Simulation summary

Compound, Symmetry, Case, Functional, Remark, Theoretical widest gap in the density of states around EF [eV], Theoretical electronic gap between occupied and empty levels [eV], lab value
triclinic Cu3Nb2O8, P-1, "Sc incorporated on the Cu sublattice (site 2 of 2), doped with 16.7% scandium", r²SCAN+rVV10, not the ground state, 1.175, 0.000, "Cu3Nb2O8 (P-1): band gap = 2.5 eV (film, 145 nm, 295 K, UV-vis absorption edge)"